Calculated properties

Within HSE06, monoclinic VBiO$_5$ [C2/c] is found to have a theoretical electronic band gap of 2.22 eV. Within r2SCAN, rhombohedral ordered Mg$_{0.5}$Hg$_{0.5}$S [R$\bar{3}$m] is found to have a theoretical electronic band gap of 1.93 eV. LuYTl2Te3S [Pm] was studied in HSE06, where its theoretical electronic band gap equals 1.41 eV. Within r2SCAN, tetragonal Ti$_3$C$_2$N [I4/mmm] (on the lattice of Zr3C2N) is found to have a theoretical electronic band gap of 0.00 eV. tetragonal TaPd [P4/nmm] (-1.5% biaxial strain in the (001) plane) was studied in HISS, where its theoretical electronic band gap equals 0.00 eV. Within PBEsol, RbCdInBr6 [P312] is found to have a theoretical electronic band gap of 2.67 eV. chalcopyrite MgSiAs2 [I-42d] (at 2 GPa) was studied in HSE06, where its theoretical electronic band gap equals 1.72 eV. Measurements on MgSiAs2 (I-42d) at ambient pressure find an optical gap of 1.83 eV (at an unstated temperature). α-iron disilicide was studied in HSEsol, where its theoretical electronic band gap equals 0.00 eV. Experiment gives FeSi2 (β, orthorhombic, Cmce) a band gap of 0.87 eV (298 K, direct). CsRbCaFI3 [Imm2] was studied in HSE06, where its theoretical electronic band gap equals 4.53 eV. orthorhombic Mg$_5$S$_3$SeTe [Imm2] (+4.5% shear strain between [100] and [010]) was studied in CAM-B3LYP, where its theoretical electronic band gap equals 5.29 eV. Within optB86b-vdW, tetragonal LuHf$_2$NbO$_8$ [I$\bar{4}$] is found to have a theoretical electronic band gap of 3.38 eV. Within HISS, wurtzite cadmium(II) sulfide is found to have a theoretical electronic band gap of 2.70 eV. Measurements on it find a band gap of 2.5 eV. monoclinic Sc$_3$AsS$_2$Se$_4$ [Cm] (+1.5% uniaxial strain along [010]) was studied in rVV10, where its theoretical electronic band gap equals 0.84 eV. Within HISS+SOC, tetragonal YHfGe [P4/nmm] is found to have a theoretical electronic band gap of 0.00 eV. Within HSE06, orthorhombic ordered Ba$_{0.75}$Ca$_{0.25}$O [Cmmm] is found to have a theoretical electronic band gap of 3.19 eV. tetragonal Nb$_2$VZn [P4/mmm] was studied in HISS+SOC, where its theoretical electronic band gap equals 0.00 eV. rhombohedral gallium monosulfide (GaS) [R3m] was studied in MVS, where its theoretical electronic band gap equals 2.10 eV. Experiment gives GaS (3-layer polytype, R3m) a band gap of 2.53 eV (nanostructure, optical). Within HISS, CaPb4S5 [Immm] is found to have a theoretical electronic band gap of 1.48 eV. monoclinic Al$_2$Rh [C2/m] was studied in HSE06, where its theoretical electronic band gap equals 0.00 eV. monoclinic Ni$_2$SnPb$_7$ [C2] was studied in r2SCAN, where its theoretical electronic band gap equals 0.00 eV. orthorhombic sodium tetrathioarsenate (Na$_3$AsS$_4$) [Pmn2$_1$] was studied in DSH, where its theoretical electronic band gap equals 4.93 eV. monoclinic ordered Hf$_{0.5}$Ti$_{0.5}$S$_3$ [Pm] was studied in HSE06+D3, where its theoretical electronic band gap equals 1.43 eV. hexagonal Ta$_4$GaC$_2$As [P$\bar{6}$m2] was studied in HSE06, where its theoretical electronic band gap equals 0.00 eV. tetragonal Y$_2$PtAu [P4/mmm] was studied in SCAN, where its theoretical electronic band gap equals 0.00 eV.